Ga3PAs2 (P63mc), +1.6% (10-10) biaxial strain, out-of-plane dimension fixed by PET-MAD-S 1.6 (machine-learned potential) -> E_strained − E_unstrained 5.880 meV atom⁻¹, ⟨σ_∥⟩ (tension positive) 2.556 GPa
YSc2InN4 (Pmm2), ε_biax = +1% in the (001) plane by rSCAN -> volume 12.7 Å^3/atom
In2Ga2P3Sb (Amm2), -2.4% uniaxial strain along [100], other dimensions held by HSE06 (remark: doubtful: the step to a band edge, which was taken from another method's bands, may not hold here) -> theoretical band gap 0.00 eV
Sn (P4/nmm), +2% uniaxial strain along [001] by PBEsol -> volume 26.3 Å^3/atom [measured: unstrained Sn (I41/amd): volume = 27.06 Å³/atom (298 K, diffraction)]